| Formula | Symmetry | System | Theory | Calculated E_g^dir [eV] | experiment |
|---|---|---|---|---|---|
| rutile hafnia | - | - | GW (G0W0@LDA) | 5.861 | HfO2 (monoclinic, P21/c): smallest direct gap 5.61 eV (powder, 300 K, diffuse reflectance) |
| ordered Sc0.5Ga0.5N | R-3m | keeping the ScAlN2 lattice | DFT-LDA | 1.052 | - |
| HfS4Sn | P-3m1 | - | rev-vdW-DF2 | 1.617 | - |
| AlB5N6 | Amm2 | at 4 GPa | DFT-LDA | 2.952 | - |
| AlGaS3 | R-3 | - | HSE06@PBE | 2.840 | - |
| ordered InAs0.5P0.5 | P-4m2 | - | GW (G0W0@PBE) | 0.596 | - |
| Bi3BrSe4 | C2/m | - | PBE+D3(BJ) | 1.024 | - |
| InNbO8TaY | P2 | - | r2SCAN meta-GGA | 4.027 | - |
| ordered W0.5Mo0.5SSe | P3m1 | - | DFT-LDA | 1.398 | W0.5Mo0.5SSe (alloy, P63/mmc): optical gap 1.74 eV (nanostructure, UV-Vis absorbance) |
| rock-salt gallium(III) nitride | Fm-3m | - | HSE06 hybrid DFT | 3.616 | GaN (P63mc): band gap 3.39 eV (300 K) |
| HgPb5S6 | P-6m2 | - | HSE06@PBE | 1.820 | - |
| titanium(IV) sulfide | I-42d | - | HSE06 hybrid DFT | 2.591 | - |